Calculated properties

According to hybrid DFT (HSE06), CN (Pnnm) ((010) plane strained biaxially by +2.4%) (remark: doubtful: the k-points may have missed a band edge, or a crossing of bands) has a computed energy gap of 5.14 eV.
When unstrained Si (4-layer polytype, P63/mmc) is measured, the highest zone-centre phonon is 516 cm⁻¹ (powder, Raman at room temperature). According to DFT (r2SCAN), hexagonal diamond Si (shear strain of +3% between the [1-100] and [0001] directions) (remark: without LO-TO splitting) has a top zone-centre optical mode of 514 1/cm.
In experiments on unstrained GaN (cubic, F-43m), the band gap is 3.3 eV. According to DFT (PBEsol), zinc-blende GaN ((110) plane strained biaxially by +1.2%) has a computed energy gap of 1.53 eV.
According to DFT (r2SCAN), SrCaLi2Sn2 (P-3m1) has a ΔH_f of -0.60 eV per atom.
At the PET-MAD-S 1.6 (machine-learned potential) level, BaVN3 (Cmcm) shows a cell volume per atom of 15.7 Å³/atom.
Experimentally, LiBaSb (P63/mmc) has a volume of 31.22 Å³/atom (293 K, diffraction). At the DFT-LDA level, LiBaSb (P6_3/mmc) shows a cell volume per atom of 29.8 Å³/atom.
When HfH2 (I4/mmm) is measured, the volume is 8.77 Å³/atom (diffraction). According to OFR2, epsilon-HfH2 (I4/mmm) has a cell volume per atom of 8.4 Å³/atom.
At the DFT (r2SCAN) level, Pt2CuGe (Cmmm) shows a density of states within about 0.2 eV of the Fermi energy of 0.439 states/eV per atom, an average band velocity magnitude at E_F of 5.283 10⁵ m/s, a modulus of rigidity (Hill average) of 32.82 GPa, an E_VRH of 93.29 GPa, an unscreened plasma energy averaged over polarisation directions of 5.401 eV and a product of resistivity and electron mean free path, averaged over directions of 11.41 10⁻¹⁶ Ω m².
At the DD-r2SCANH level, YGaAl2N4 (Pmm2) (+3.6% uniaxial strain along [010], other dimensions held) shows a computed lowest direct bandgap of 4.026 eV.
According to optB88-vdW, γ′-TiNi3 has a B_0 of 194 GPa.
At the DFT (r2SCAN) level, Zn4Se3Te (Cm) shows a computed energy gap of 1.40 eV.
At the DFT (PBEsol) level, Pd2CuAl4 (P4/mmm) shows a B_0 of 137 GPa.